PET-OMAD-S+D3(BJ) (machine-learned potential) predicts that C₅H₈Se₃ [C2/c] has a volume per atom of 11.6 Å3/atom.
DFT-r2SCAN gives Ge₆SiC [P3m1] a volume per atom of 19.8 Å3/atom.
PET-MAD-S 1.6 (machine-learned potential) predicts that TaCrW₂C₃ [R3m] has a volume per atom of 10.9 Å3/atom.
DFT-PBEsol gives SrGa2P2 [P63/mmc] a volume per atom of 21.9 Å3/atom.
DFT-HSE06 predicts that Ta7Pd [Pm-3] has a volume per atom of 17.7 Å3/atom.
MACE-MPA-0 (machine-learned potential) gives Fe₂CoNi₄ [Imm2] a volume per atom of 11.2 Å3/atom.
DFT-r2SCAN predicts that SrBi₃Fe₃TiO₁₂ [R3] has a volume per atom of 12.5 Å3/atom.
vdW-DF2 gives Sr₂TiNbO₆ [I4/m] a volume per atom of 13.4 Å3/atom.
r2SCAN+D3(BJ) predicts that AlSCl [P2₁/m] has a volume per atom of 24.0 Å3/atom.
DFT-HSE06 predicts that TlInF₆ [R-3] has a volume per atom of 16.9 Å3/atom.
PET-OMAD-S (machine-learned potential) gives TiAu4 [I4/m] a volume per atom of 16.5 Å3/atom.
DFT-PBEsol predicts that Pb₇SSe₅Te [R3m] has a volume per atom of 28.7 Å3/atom.
Experimentally, Ti3Pt (Pm-3n) has a volume of 15.91 Å³/atom (diffraction). LAK predicts that Ti₃Pt [Pm-3n] has a volume per atom of 16.3 Å3/atom.
DFT-HSE06 predicts that PdCuSn₄ [P4/mmm] (+0.75% [001] uniaxial strain) has a volume per atom of 22.6 Å3/atom.
As measured, CdSe (P63mc) has a volume of 28.05 Å³/atom (diffraction). rMS-RPBEl predicts that CdSe [P3121] has a volume per atom of 26.3 Å3/atom.
In the lab, unstrained C5H13N3O3 (P-1) shows a volume of 9.02 Å³/atom (120 K, diffraction). r2SCAN+D3(BJ) gives C₅H₁₃N₃O₃ [P-1] ((001) plane strained biaxially by +2%) a volume per atom of 8.9 Å3/atom.